DFT results

LDA run on orthorhombic germanium monosulfide, isolated sheet, layer number N = 1 finished: ionisation energy = 5.25 eV [lab value: GeS (orthorhombic layered, Pnma): ionisation energy = 5.74 eV (XPS)]
HSE06@PBE run on zinc-blende gallium arsenide [F-43m, cubic], (110) facet, slab thickness = 16.3 Å finished: ionisation energy = 5.24 eV [lab value: ionisation energy = 5.5 eV (zinc blende, single crystal, (110) face, cleaved in UHV)]
GGA-PBEsol run on TaPtSi2 [Pmn21], (100) surface, 7.0 Å film finished: ionisation energy = 4.65 eV
rev-vdW-DF2 run on ordered GeSe₀.₇₅Te₀.₂₅ [Cmc2₁, orthorhombic], isolated sheet, layer number N = 1 finished: ionisation energy = 4.59 eV